When a configurationally random alloy of HgCdTe (62.9% Hg) in F-43m, No. 216 is calculated with r²SCAN+rVV10, the volume is 34.7 Å³ per atom. We ran DFT (r2SCAN) on monoclinic CoSi3P3 in P2_1, No. 4 and found that its volume is 15.3 Å³ per atom. When hexagonal SrPdP in P6_3/mmc, No. 194 is calculated with DFT (r2SCAN), the volume is 22.0 Å³ per atom. We ran DFT (r2SCAN) on hexagonal NbS in P-6m2, No. 187 and found that its volume is 15.6 Å³ per atom. When it is measured, the volume is 15.55 Å³/atom (diffraction). When a configurationally random alloy of Fe0.25Mn0.75Si in P2_13, No. 198 is calculated with DFT (r2SCAN), the volume is 11.6 Å³ per atom. When rhombohedral BiSb3Te6 in R-3m, No. 166 is calculated with r²SCAN+rVV10, the volume is 33.4 Å³ per atom. When monoclinic Ti3TaO8 in P2, No. 3 is calculated with DFT (r2SCAN), the volume is 10.7 Å³ per atom. When tetragonal VTe4 in P4/mcc, No. 124 is calculated with r²SCAN+rVV10, the volume is 29.4 Å³ per atom. When a random alloy of Hf2Si0.5Ni0.5 in I4/mcm is calculated with DFT (r2SCAN), the volume is 18.2 Å³ per atom. When monoclinic SrSb2F10 in Cc, No. 9 is calculated with r²SCAN+rVV10, the volume is 14.6 Å³ per atom. We ran r²SCAN+U on monoclinic AgNiF5 in C2/c, No. 15 and found that its volume is 13.2 Å³ per atom. When a random alloy of AgIn0.5Ga0.5Se2 in I-42d is calculated with r²SCAN+rVV10, the volume is 26.0 Å³ per atom.